Computed values

| Formula | Symmetry | System | Method | Cell volume per atom [A^3/atom] | experimental value |
|---|---|---|---|---|---|
| KLuO2 | R-3m, rhombohedral | - | DFT-PBEsol | 18 | - |
| Ge3Si5 | R3m, rhombohedral | - | GFN1-xTB (tight binding) | 23 | - |
| C2GaMo2Ti | P63/mmc, hexagonal | - | DFT (LDA) | 12 | - |
| AlIn3Sb4 | I-42m, tetragonal | - | PET-OMAD-S (machine-learned potential) | 33 | - |
| Cu2HfZn | P4/mmm, tetragonal | - | DFT-r2SCAN | 15 | - |
| Ca2HN | R3m, rhombohedral | - | DFT (LDA) | 15 | Ca2HN (Fd-3m): volume 16.28 Å³/atom (293 K, diffraction) |
| C3Nb5Ta | Cm, monoclinic | - | PET-OMAD-S (machine-learned potential) | 14 | - |
| Si7Sn | R3, rhombohedral | +3% biaxial strain in the (0001) plane | GFN1-xTB (tight binding) | 21 | - |